DFT results

| compound | space group | system | functional | remark | result | experimental value |
|---|---|---|---|---|---|---|
| MgZn2Br6 | P-3m1, #164 | - | HSE06@PBE | - | calculated Eg (direct) 3.609 eV | - |
| As2InB3N6 | P3m1, #156 | - | PBE+D3(BJ) | - | mean atomic volume 12.2 Å³ per atom | - |
| TiHfS2Se2 | P3m1, #156 | - | PBE+D3(BJ) | - | calculated band-gap energy 0.00 eV | - |
| SnSi3C2Ge2 | Pmm2, #25 | - | GFN1-xTB (tight binding) | - | Debye temperature ΘD from the average sound velocity 405.5 K | - |
| trigonal tellurium | P3221, #154 | - | DFT (r2SCAN) | - | calculated band-gap energy 0.49 eV | band gap 0.32 eV (trigonal, quoted from earlier literature) |
| HfSSe | - | 2D sheet, +3.2% uniaxial strain along a shortest lattice vector | DFT (PBE) | doubtful | conduction-band effective mass 0.40 m_0 | - |
| NiPd4Pt3Si8 | Pm, #6 | +3% uniaxial strain along [100], other dimensions held | MACE-MPA-0 (machine-learned potential) | - | elastic strain energy 9.828 meV atom⁻¹; σ (uniaxial, tension positive) 6.836 GPa | - |
| CoMg3Ge2O8 | P21/c, #14 | - | PBE+U | - | magnetic moment per atom 0.21 μ_B/atom | - |
| PbSi3C2Ge2 | P3m1, #156 | - | rev-vdW-DF2 | - | heat of formation 0.21 eV per atom | - |
| Sn3S4Se2 | - | 2D sheet | DFT (PBEsol) | - | calculated band-gap energy 1.00 eV | - |
| WN (tungsten mononitride) | P63mc, #186 | - | vdW-DF-cx | - | DOS within ~0.2 eV of EF 0.676 states/eV per atom | - |
| AlGa4As5 | I-4, #82 | - | r2SCAN+rVV10 | - | hole eff. mass (directional harmonic avg.) 0.144 m_0 | - |
| FePO4 (ferric orthophosphate) | Cmcm, #63 | spins ferromagnetic | rSCAN | - | largest single-site spin moment (m_max) 4.182 Bohr magnetons | FePO4 (Pnma): ordered moment 4.15 μB (for Fe, at 2 K, by neutron diffraction, on a powder) |
| marcasite-type ruthenium diantimonide | Pnnm, #58 | +1% biaxial strain in the (001) plane | PET-OMat-S+D3(BJ) (machine-learned potential) | - | elastic strain energy 4.329 meV atom⁻¹; mean in-plane stress (negative in compression) 3.203 GPa | - |
| cubic titanium disulphide | - | +1.5% biaxial strain in the (001) plane | DFT (PBEsol) | - | density ρ 3.294 g/cm³; avg. NN distance rNN 2.402 Å; shortest Ti–neighbor distance in the first coordination shell 2.402 Å; largest Ti–ligand distance in the first coordination shell 2.418 Å; ε⊥ (normal to the (001) plane) -1.409 % | unstrained TiS2 (C6, P-3m1): density 3.27 g/cm³ |
| full-Heusler AlRu2Cr | Fm-3m, #225 | - | DFT (PBE) | not the ground state | calculated band-gap energy 0.00 eV | - |
| CrTaO4 | Cmmm | - | DFT (r2SCAN) | - | magnetic moment per atom 0.50 μ_B/atom | - |
| Hg2STe | P3m1 | -1% biaxial strain in the (0001) plane | DFT-LDA | - | calculated band-gap energy 0.00 eV | - |
| HfMoS4 | - | sheet | DFT (PBEsol) | doubtful | largest single-site spin moment (m_max) 0.000 Bohr magnetons | - |
| Mo4SeTe7 | P3m1, #156 | -1% uniaxial strain along [1-100] | rev-vdW-DF2 | - | hole eff. mass (directional harmonic avg.) 1.585 m_0; elastic strain energy 1.008 meV atom⁻¹; σ (uniaxial, tension positive) -1.216 GPa | - |
| ZrSn4S10 | P-3m1 | +1.6% biaxial strain in the (0001) plane, other dimensions held | vdW-DF | - | calculated Eg (direct) 1.141 eV | - |
| C2Si5 | R3m | - | DFT (PBE) | - | mean atomic volume 15.1 Å³ per atom | - |
| CaPb2AsBi | P3m1, #156 | - | PET-OMAD-S (machine-learned potential) | - | lowest zone-centre optic mode frequency (negative when imaginary) 43.15 cm^-1 | - |
| InGa3P3Sb | Pmm2 | - | PET-OMat-S (machine-learned potential) | - | mean atomic volume 24.1 Å³ per atom | - |
| YScO3 (yttrium orthoscandate) | R-3, #148 | - | DFT (PBEsol) | - | heat of formation -3.62 eV per atom | - |
| ZrNbGe2O8 | P-4m2, #115 | at 4.5 GPa | DFT (PBE) | - | calculated band-gap energy 0.00 eV | - |
| InScYN3 | P3m1, #156 | - | DFT-LDA | - | static dielectric constant 43.8 | - |
| NiPt7 | P2/m, #10 | - | MACE-MPA-0 (machine-learned potential) | - | lowest zone-centre optic mode frequency (negative when imaginary) 50.02 cm^-1 | - |
| tetragonal InTe | I4/mcm | at 8 GPa | DFT (PBE) | doubtful: the k-mesh, or the interpolation on it, may be too coarse | mean atomic volume 26.4 Å³ per atom | InTe (Fm-3m) at ambient pressure: volume 29.22 Å³/atom (diffraction) |
| WZrHf2C4 | C2/m, #12 | -1% biaxial strain in the (100) plane | DFT (PBE) | - | calculated band-gap energy 0.00 eV | - |
| MgZn5S6 | R3 | - | DFT (PBEsol) | - | conduction-band effective mass 0.18 m_0 | - |
| Fe2LaBaO6 | Fm-3m, #225 | spins ferromagnetic | DFT (PBEsol) | - | mean atomic volume 11.6 Å³ per atom | - |